DFT results

Compound  Symmetry  System  measured  Functional  Volume [A^3/atom]
NbMoB4  P6/mmm, #191  superlattice with a 1 + 1 repeat  -  r²SCAN  9.0
PbSnTe2  R3m, #160  -  -  PET-MAD-S 1.6 (machine-learned potential)  35.6
ordered Zr2Si0.5Ge0.5  P4/nbm, #125  superlattice with a 1 + 1 repeat  -  GGA-PBEsol  19.2
chalcopyrite CuAlS2  -  -  volume = 18.38 Å³/atom (diffraction)  PBEsol+D3(BJ)  17.7